First-principles data

- chalcopyrite copper gallium telluride [I-42d, No. 122]: r²SCAN enthalpy of formation -0.34 eV atom⁻¹ [lab value: formation enthalpy = -168.2 kJ/mol]
- tantalum trichloride [C2/m, No. 12]: revTPSS enthalpy of formation -1.17 eV atom⁻¹ [lab value: TaCl3 (phase not stated): formation enthalpy = -130.5 kcal/mol (298 K)]
- α-MoSi2 [I4/mmm]: GGA-PBEsol enthalpy of formation -0.60 eV atom⁻¹ [lab value: formation enthalpy = -131.8 kJ/mol (tetragonal, 298 K)]
- Ni2MnGa [Fm-3m]: AM05 enthalpy of formation -0.28 eV atom⁻¹ [lab value: formation enthalpy = -119 kJ/mol (give or take 0.04, by high-temperature direct reaction calorimetry)]
- cubic sodium sulfide: BEEF-vdW enthalpy of formation -1.14 eV atom⁻¹ [lab value: formation enthalpy = -372 kJ/mol, or -1.29 eV/atom (cubic, 298 K)]
- pyrochlore Cd2Re2O7: HSE06, corrected for spin-orbit coupling enthalpy of formation -1.33 eV atom⁻¹
- rhenium tetraboride [P63/mmc, No. 194]: revTPSS enthalpy of formation -0.20 eV atom⁻¹
- Sr2PbO4-type cadmium stannate: SCAN enthalpy of formation -1.52 eV atom⁻¹
- Rb3Ta2AsS11 [Cc]: r2SCANh enthalpy of formation -1.01 eV atom⁻¹
- D88 Zr5Si3: revPBE enthalpy of formation -0.82 eV atom⁻¹ [lab value: formation enthalpy = -147 kcal/mol, or -0.797 eV/atom (hexagonal)]
- α-thorium dicarbide: optB88-vdW enthalpy of formation -0.38 eV atom⁻¹ [lab value: formation enthalpy = -117.2 kJ/mol (monoclinic, 298 K)]
- lithium metasilicate [Cmc21, No. 36]: HSEsol enthalpy of formation -2.69 eV atom⁻¹ [lab value: formation enthalpy = -1649.5 kJ/mol (single crystal, 298.15 K)]
- CsSbS2 [P21/c, No. 14]: HSE06, corrected for spin-orbit coupling enthalpy of formation -0.79 eV atom⁻¹
- galena (PbS) [Fm-3m]: PET-OMATPES (a learned potential that was trained on r2SCAN), at its own relaxed structure and not DFT's enthalpy of formation -0.66 eV atom⁻¹ [lab value: formation enthalpy = -98.3 kJ/mol (galena, 298.15 K)]
- KAg2SbS4 [I-42m, No. 121]: r2SCAN0 enthalpy of formation -0.56 eV atom⁻¹
- Tl2TeI6 [P21/c, No. 14]: r²SCAN enthalpy of formation -0.45 eV atom⁻¹
- KAg11V4O16 [Pbca]: r2SCAN+D3 enthalpy of formation -1.35 eV atom⁻¹
- BeSO4 [I-4]: LAK enthalpy of formation -1.98 eV atom⁻¹ [lab value: formation enthalpy = -281 kcal/mol, or -2.03 eV/atom (298 K)]
- berthierite (FeSb2S4): revPBE (remark: it relaxed far from the starting structure) enthalpy of formation -0.17 eV atom⁻¹ [lab value: formation enthalpy = -256.2 kJ/mol (298.15 K, critical compilation of equilibrium and calorimetric data)]
- rubidium chlorate [R3m, No. 160]: r2SCAN+D4 enthalpy of formation -0.85 eV atom⁻¹ [lab value: formation enthalpy = -392.46 kJ/mol]
- K4Ge(P2S6)2 [C2/c, No. 15]: SCAN enthalpy of formation -0.80 eV atom⁻¹
- delta-Y2S3 [P21/m]: r²SCAN enthalpy of formation -2.40 eV atom⁻¹ [lab value: formation enthalpy = -1180 kJ/mol (298 K)]
- NaCl-type lanthanum monoselenide: PET-MAD (a learned potential that was trained on r2SCAN), at its own relaxed structure and not DFT's enthalpy of formation -2.26 eV atom⁻¹ [lab value: formation enthalpy = -398.5 kJ/mol (298 K)]
- thallium arsenic selenide [R3m, No. 160]: HSE06+D3 enthalpy of formation -0.33 eV atom⁻¹